Formula, Space group, Case, Theory, Remark, Result, experiment
Y2Te2S, -, sheet, hybrid DFT (HSE06), -, electron affinity 4.80 eV, -
rock-salt lead(II) selenide, Fm-3m, -, rev-vdW-DF2, -, lattice constant a 6.169 Å; ρ_calc 8.095 g cm⁻³; nearest-neighbor distance averaged over all atoms 3.085 Å, "a = 6.124 Å (298 K), density = 8.3 g/cm³ (rock salt, 300 K)"
yttrium monochloride, -, "sheet, +1.2% equibiaxial in-plane strain", PBEsol+SOC, -, work function φ 4.67 eV, -
RuNi2Si6, P-3m1, -, DFT (PBEsol), -, ρ_calc 5.250 g cm⁻³; nearest-neighbor distance averaged over all atoms 2.346 Å; lattice constant a 3.853 Å; lattice constant c 9.522 Å; average distance from the Ru site to its 8 nearest neighbors 2.405 Å, -
TiWSn4, Fdd2, +3% (001) biaxial strain, DFT (PBEsol), -, lattice constant a 5.709 Å; cell length b 9.842 Å; lattice constant c 18.48 Å; ρ_calc 9.039 g cm⁻³; nearest-neighbor distance averaged over all atoms 2.841 Å; minimum first-shell distance around W 2.811 Å, -
C40 chromium disilicide, -, -, DFT (PBEsol), -, lattice constant a 4.366 Å; lattice constant c 6.315 Å; ρ_calc 5.168 g cm⁻³; nearest-neighbor distance averaged over all atoms 2.453 Å; minimum first-shell distance around Si 2.453 Å; longest Si–neighbour distance in the first coordination sphere 2.523 Å, "a = 4.428, c = 6.368 Å (diffraction), density = 4910 kg/m³ (C40)"
Cu2OSe, P-6m2, -, MACE-MPA-0 (machine-learned potential), without LO-TO splitting, highest optical phonon frequency at Γ 542 cm^-1, -
HfVTe4, -, sheet, DFT (PBEsol), -, mean density of states in a window of roughly ±0.2 eV centred on EF 0.532 states/eV per atom; electron spin polarization in an energy window around EF 54.08 %; largest on-site spin moment 1.355 μB, -
Mg4ZrSnO8, P2/m, +4.5% (001) biaxial strain, MACE-MPA-0+D3(BJ) (machine-learned potential), -, strain energy Es 30.18 meV per atom; mean biaxial stress (tension positive) 6.482 GPa, -
Ba2CrReO6, Fm-3m, -, revTPSS, doubtful: it includes the strain energy of another functional's geometry, heat of formation -2.25 eV atom⁻¹, -
GeSi3O8, Pmmm, +1.6% biaxial strain in the (001) plane, DFT (PBEsol), -, atomic volume 8.5 Å³/atom, -
zinc-blende ZnS, F-43m, under uniaxial strain of -1% in the [111] direction, Stillinger-Weber (force field), without LO-TO splitting, highest optical phonon frequency at Γ 475 cm^-1, unstrained ZnS (F-43m): highest zone-centre phonon = 276.9 cm⁻¹ (inelastic neutron scattering at room temperature)
Ga2AlSb3, Imm2, -, DFT (PBE), -, lattice constant a 4.393 Å; cell length b 13.18 Å; lattice constant c 6.209 Å; ρ_calc 4.913 g cm⁻³; nearest-neighbor distance averaged over all atoms 2.688 Å, -
IrCoAl2, Fm-3m, under uniaxial strain of +1% in the [111] direction, DFT (LDA), -, calculated bandgap 0.00 eV, -
Pb2TeO5, C2/c, -, MACE-MPA-0 (machine-learned potential), -, atomic volume 15.7 Å³/atom, volume = 14.66 Å³/atom (diffraction)
MoFe2Al, I4/mmm, +2.25% (001) biaxial strain, DFT (PBEsol), -, net magnetization 0.00 μB per atom, -